At the Boltzmann equation in PET-MAD, on a structure that the potential relaxed and DFT didn't level, Sn6As7P in C2 (temperature: 300) shows a mean lattice thermal conductivity at 300 K by the Boltzmann equation in a learned potential of 8.07 W/(m K), a lattice thermal conductivity in its best direction at 300 K by the Boltzmann equation in a learned potential of 8.65 W/(m K), a lattice thermal conductivity in its worst direction at 300 K by the Boltzmann equation in a learned potential of 7.44 W/(m K), a ratio of the best direction's lattice thermal conductivity to the worst's at 300 K by the Boltzmann equation in a learned potential of 1.16, a mean lattice thermal conductivity with one isotope of each element at 300 K by the Boltzmann equation in a learned potential of 8.31 W/(m K) and a mean width of the phonons, as a share of their frequency, at 300 K by the Boltzmann equation in a learned potential of 0.50 %.
According to Boltzmann equation in PET-MAD, on a structure that the potential relaxed and DFT didn't, Al<sub>5</sub>CoB<sub>6</sub>O<sub>18</sub> in P-3, #147 (temperature: 300) has a mean lattice thermal conductivity at 300 K by the Boltzmann equation in a learned potential of 33.47 W/(m K), a lattice thermal conductivity in its best direction at 300 K by the Boltzmann equation in a learned potential of 34.96 W/(m K), a lattice thermal conductivity in its worst direction at 300 K by the Boltzmann equation in a learned potential of 30.50 W/(m K), a ratio of the best direction's lattice thermal conductivity to the worst's at 300 K by the Boltzmann equation in a learned potential of 1.15, a mean lattice thermal conductivity with one isotope of each element at 300 K by the Boltzmann equation in a learned potential of 33.77 W/(m K) and a mean width of the phonons, as a share of their frequency, at 300 K by the Boltzmann equation in a learned potential of 0.57 %.
At the Boltzmann equation in PET-OMat, on a structure that the potential relaxed and DFT didn't level, V<sub>2</sub>ThSrO<sub>6</sub> in Pmc2<sub>1</sub>, #26 (temperature: 300) shows a mean lattice thermal conductivity at 300 K by the Boltzmann equation in a learned potential of 4.01 W/(m K), a lattice thermal conductivity in its best direction at 300 K by the Boltzmann equation in a learned potential of 4.71 W/(m K), a lattice thermal conductivity in its worst direction at 300 K by the Boltzmann equation in a learned potential of 3.31 W/(m K), a ratio of the best direction's lattice thermal conductivity to the worst's at 300 K by the Boltzmann equation in a learned potential of 1.42, a mean lattice thermal conductivity with one isotope of each element at 300 K by the Boltzmann equation in a learned potential of 4.01 W/(m K) and a mean width of the phonons, as a share of their frequency, at 300 K by the Boltzmann equation in a learned potential of 2.82 %.
At the Boltzmann equation in PET-OMat, on a structure that the potential relaxed and DFT didn't level, gadolinium scandate in R3c, #161 (temperature: 300) shows a mean lattice thermal conductivity at 300 K by the Boltzmann equation in a learned potential of 7.49 W/(m K), a lattice thermal conductivity in its best direction at 300 K by the Boltzmann equation in a learned potential of 7.66 W/(m K), a lattice thermal conductivity in its worst direction at 300 K by the Boltzmann equation in a learned potential of 7.16 W/(m K), a ratio of the best direction's lattice thermal conductivity to the worst's at 300 K by the Boltzmann equation in a learned potential of 1.07, a mean lattice thermal conductivity with one isotope of each element at 300 K by the Boltzmann equation in a learned potential of 7.54 W/(m K) and a mean width of the phonons, as a share of their frequency, at 300 K by the Boltzmann equation in a learned potential of 2.34 %. Experimentally, GdScO3 (Pnma) has a thermal conductivity of 3.5 W/(m K) (350 K, 3-omega).